DFT results

crystal; space group; case; method; V/N [A^3/atom]; observed
strontium nickel germanide (SrNiGe); P4/nmm; -; MACE-MPA-0 (machine-learned potential); 22.6; SrNiGe (Pnma): volume = 22.71 Å³/atom (293 K, diffraction)
LaTiN2; P4/mmm; -; GGA-PBEsol; 14.1; -
Ti2MoAl5; Pmm2; -; MS-B86bl; 15.7; -
Y3Ru2In; P4/mmm; -; GGA-PBEsol; 21.2; -
L12 HfPt3; Pm-3m; -2.25% biaxial strain in the (001) plane; r2SCAN+D3(BJ)-ATM+SOC; 15.6; unstrained HfPt3 (P63/mmc): volume = 15.83 Å³/atom (diffraction)
Bi2OS2; P4/nmm; +1.5% biaxial strain in the (110) plane; rVV10; 23.3; -
intermetallic SrSn5; P6/mmm; -; HSE; 28.7; -
intermetallic TiZrMoIr; F-43m; -; LDA; 15.8; -
CdHg4Se4Te; Imm2; -; r²SCAN; 30.6; -
Ta3Os2RuFe3Zn3; Imm2; -; GGA-PBEsol; 13.6; -
intermetallic RhAg4; I4/m; uniaxially strained by +2.4% along [001]; HSE; 16.8; -
Ag2In4Ni2Bi3Sb; C2; -; BEEF-vdW; 23.9; -
intermetallic Sr2CuIn3; Cm; -; PET-OMat-S (machine-learned potential); 28.1; -
sodium terbium oxide (NaTbO2); I41/amd; -; LDA+U; 13.2; -
SrPb2Bi; P4/mmm; -; PET-MAD-S 1.6 (machine-learned potential); 31.9; -
titanium tin oxide (Ti2SnO6); P-31m; -; revTPSS; 11.0; -